Simulation summary

At the HSE03 level, Sn4S6TeSe (R3m) shows a calculated bandgap of 0.7 eV. According to HSE06, a nanosheet of ordered GaTe0.5Se0.5 has a calculated bandgap of 2.1 eV. According to HSE06, a nanosheet of Ga3P3H2 (R3m) (1 layer) has a calculated bandgap of 2.2 eV. At the PBE level, Sc2TaNbN4 (P-6m2) shows a calculated bandgap of 0.0 eV. In experiments on WSSe (R3m), the optical gap is 1.84 eV (film, 1 layer, photoluminescence band centre). At the HSE06@PBE level, WSSe (R3m) shows a calculated bandgap of 1.2 eV. At the PBE level, the (110) facet of SrAg2 (Imma) (6.2 Å film) shows a calculated bandgap of 0.0 eV. According to WC, the (100) facet of LaAl4 (I4/mmm) (8.7 Å film) has a calculated bandgap of 0.0 eV. According to PBE, Nb2P2SeS (Imm2) has a calculated bandgap of 0.0 eV. In the lab, bulk PtSi (B31, Pnma) shows a band gap of 0 eV (a metal, no gap). At the PBEsol level, the (100) facet of orthorhombic PtSi (11.3 Å film) shows a calculated bandgap of 0.0 eV. According to r2SCAN+rVV10, a nanosheet of SnPtS2Se2 (P2/m) (2 layers) has a calculated bandgap of 1.1 eV. According to PBE, Pb2ZrTiO6 (P4mm) has a calculated bandgap of 2.4 eV. According to r2SCAN, CdI2-type FeBr2 (P-3m1) has a calculated bandgap of 0.0 eV. Experiment gives Cs2SnBr2I4 (alloy, Fm-3m) a band gap of 1.4 eV (film, from diffuse reflectance spectra). According to HSE06@PBE, the (110) facet of Cs2SnBr2I4 (Imm2) (20.6 Å film) has a calculated bandgap of 1.4 eV. According to PBE, Mg3AlGaO6 (Cm) has a calculated bandgap of 3.1 eV. According to HSE06, SnGeSe2 (P21/m) has a calculated bandgap of 1.1 eV. At the PBE+D3(BJ) level, W3MoSe3S3Te2 (Pm) shows a calculated bandgap of 0.4 eV.